Computed values

Crystal; Symmetry; Case; Method; Calculated minimum direct energy gap [eV]; experiment
CaAgSeBr; R-3m; on the lattice of CaAgSeI; r2SCAN+D3(BJ); 2.119; -
RbCl2F; P4/mmm; -; LDA; 2.243; -
AuInS2; R-3m; +2% uniaxial deformation along [0001]; mTASK; 1.988; -
Sr2SnI6; C2/m; -; DD-r2SCANH; 3.995; -
TiNiGe; F-43m; constrained to the TiNiSn lattice; rSCAN; 1.360; -
GaAl5P6; C222; -; r2SCAN; 1.928; -
Ba3P2O8; R-3m; +2.25% shear strain between [1-100] and [11-20]; HISS; 7.922; -
Ga2S3; Imm2; biaxially strained by +0.5% in the (001) plane; LDA; 1.373; unstrained Ga2S3 (monoclinic, Cc): band gap = 3.05 eV (single crystal, 300 K, thermoreflectance)